Fe4RhTi5 (space group P4/mmm) by optB88-vdW => net magnetization 0.06 μB/atom
bcc Fe, (110) plane strained biaxially by +3%, remaining dimensions unchanged by LDA => net magnetization 2.10 μB/atom; vs experiment: unstrained Fe (Im-3m): saturation moment per atom = 2.22 μB (from saturation magnetisation)
Al2CrFe5 (space group I4/mmm), +1.2% [001] uniaxial strain by r2SCAN (remark: doubtful: it relaxed to a cell whose proportions differ from the given one's by over 8%) => net magnetization 1.52 μB/atom
Fe3PtSi4 (space group R3) by LDA => net magnetization 0.24 μB/atom
perovskite-type Mn4C (space group Pm-3m), +1.2% uniaxial strain along [001] by r2SCAN => net magnetization 2.48 μB/atom
InMn4Zr (space group F-43m), up-up-down-down antiferromagnetic order by r2SCAN => net magnetization 0.00 μB/atom
BaCrLi2O4 (space group I-42m), 90° magnetic spiral by HSE06 => net magnetization 0.00 μB/atom
O4TaTi (space group I-4m2), (001) biaxial strain, ε = +0.8% by PBEsol => net magnetization 0.12 μB/atom
AgCl6NiRh (space group P-31m), using the KNiRhCl6 cell parameters by M05-2X => net magnetization 0.22 μB/atom
NiV2MoO6 (space group R3) by PBEsol (remark: not the ground state) => net magnetization 0.05 μB/atom
CoSnO3 (space group R-3), -1% uniaxial strain along [0001] by r2SCAN => net magnetization 0.60 μB/atom
La2NiO6V (space group R-3), (0001) biaxial strain, ε = +1% by HSE06 (remark: not the ground state) => net magnetization 0.30 μB/atom
Co7Cr (space group P-6m2) by LDA (remark: doubtful) => net magnetization 0.78 μB/atom
Co2NiRu (space group Cm), pressurized to 8 GPa by PBEsol => net magnetization 0.62 μB/atom
B1 NpSe by HSE06 => net magnetization 2.16 μB/atom
Cu2MnNi5 (space group I4/mmm) by PBEsol => net magnetization 0.65 μB/atom
Co4FeRe3 (space group I4/mmm) by LDA (VWN) => net magnetization 0.00 μB/atom
NiCo5Ge3 (space group P63/mcm), at 6 GPa by LDA (VWN) (remark: doubtful: the smearing may have much effect on the result) => net magnetization 0.00 μB/atom
CrIr2Te4 (space group C2/m) by v2-sregTM => net magnetization 0.57 μB/atom
ErAgTe2 (space group P-421m), at 4 GPa by PBEsol+U => net magnetization 0.75 μB/atom
Co3Cu2Ni (space group Amm2) by LDA => net magnetization 0.86 μB/atom
C10H24Cu2N4O8 (space group P-1) by rVV10 (remark: not the ground state) => net magnetization 0.04 μB/atom
Al4Co2IrPt (space group R-3m) by MS-B86bl => net magnetization 0.23 μB/atom
ReTe2Cl12 (space group P-1), +1.2% uniaxial strain along [001] by rev-vdW-DF2 => net magnetization 0.20 μB/atom
CmSe2 (space group P4/nmm) by r2SCAN => net magnetization 2.32 μB/atom
antifluorite K2ReCl6 (space group Fm-3m) by HSE06 (remark: not the ground state) => net magnetization 0.33 μB/atom
CoGeMnRh (space group F-43m), +2% strain along [111], no Poisson relaxation by LDA => net magnetization 1.25 μB/atom; vs experiment: CoGeMnRh (LiMgPdSn-type (Y-type) cubic Heusler, F-43m): saturation moment per atom = 1.225 μB (5 K, vibrating sample magnetometry up to 50 kOe)
USiS (space group P4/nmm) by HSE06 => net magnetization 0.67 μB/atom
MnCo2 (space group Fd-3m) by r2SCAN => net magnetization 2.46 μB/atom
CmCl3 (space group P63/m), [11-20], [1-100] shear strain component = +2.4% by LDA+U+SOC => net magnetization 1.65 μB/atom
AlCoMnPt (space group F-43m) by LDA => net magnetization 1.24 μB/atom
CoP2O6 (space group P-31m), on the lattice of CoAs2O6 by HSE06 => net magnetization 0.33 μB/atom